{"formula": "Ga2AlN3", "sg": "P3m1", "case": "P3m1 order with 17% unlike pairs", "xc": "HSE06", "calculated smallest direct gap [eV]": 3.703, "experimental value": "Ga2AlN3 (alloy, P63mc): band gap 4.09 eV (film, photoluminescence peak)"}